Calculated properties

Ti3Ge (Cmcm) by WC → average volume per atom 16 Å^3/atom
TaMo3 (Fm-3m) by DFT (r2SCAN) → average volume per atom 16 Å^3/atom
CrWMn2O8 (Amm2), 1 + 1 superlattice by DFT (PBEsol) → average volume per atom 13 Å^3/atom
Pb2CdHgS3Se (R3m), 1 + 1 superlattice by hybrid DFT (HSE06) → average volume per atom 24 Å^3/atom
Lu2TaNbO8 (P-1), 2 + 2 superlattice by hybrid DFT (HSE06) → average volume per atom 12 Å^3/atom
ZrTiSi (P4/nmm), 1 + 1 superlattice by hybrid DFT (HSE06) → average volume per atom 18 Å^3/atom
Y2Ni2Cu2ZnCd (Pm), 1 + 1 superlattice by SevenNet-0 (machine-learned potential) → average volume per atom 18 Å^3/atom
TaCu2Pd (Pmmn) by DFT (PBEsol) → average volume per atom 14 Å^3/atom
In2BrCl (Pmmm), 3 + 3 superlattice by HISS → average volume per atom 35 Å^3/atom
Ti2Ir2SiGe (P-6m2) by r2SCAN+SOC → average volume per atom 15 Å^3/atom
L12 ZrIr3 by DFT (r2SCAN) → average volume per atom 16 Å^3/atom; vs observed: volume 15.33 Å³/atom (diffraction)
SrY2S4 (P2/m) by PET-MAD-S 1.6+D3(BJ) (machine-learned potential) → average volume per atom 27 Å^3/atom
LiHg2InS4 (I-4) by DFT (r2SCAN) → average volume per atom 24 Å^3/atom
ZrSnO4 (Cmmm), 1 + 1 superlattice by rigid-ion Morse (force field) → average volume per atom 12 Å^3/atom
rutile-type zirconium dioxide (P4_2/mnm) by MACE-MPA-0 (machine-learned potential) → average volume per atom 13 Å^3/atom; vs observed: ZrO2 (P21/c): volume 11.74 Å³/atom (diffraction)
TiCu2 (P6/mmm) by SCAN+rVV10 (remark: doubtful: the cell isn't fully relaxed) → average volume per atom 13 Å^3/atom
LaCoInGaBi (Pmmm), 1 + 1 superlattice by PET-OMat-S (machine-learned potential) → average volume per atom 25 Å^3/atom
Pd2Pb2SeS (Pc), 2 + 2 superlattice by MACE-MPA-0 (machine-learned potential) (remark: doubtful: it relaxed to a cell whose proportions differ from the given one's by over 8%) → average volume per atom 22 Å^3/atom
Y2SiGe (Amm2), 1 + 1 superlattice by PET-OMAD-S (machine-learned potential) → average volume per atom 22 Å^3/atom
CdZr3 (I4/mmm) by PET-MAD-S 1.6 (machine-learned potential) → average volume per atom 22 Å^3/atom
AlInB4 (Pmmm), 1 + 1 superlattice by DFT (PBEsol) → average volume per atom 10 Å^3/atom
Ca2ZrSiO6 (P4/mmm), 1 + 1 superlattice by BLYP → average volume per atom 12 Å^3/atom
W2IrPt (P2/m), 2 + 2 superlattice by SevenNet-0 (machine-learned potential) → average volume per atom 15 Å^3/atom
Pb2HfZrO6 (Amm2), 1 + 1 superlattice by DFT (r2SCAN) → average volume per atom 14 Å^3/atom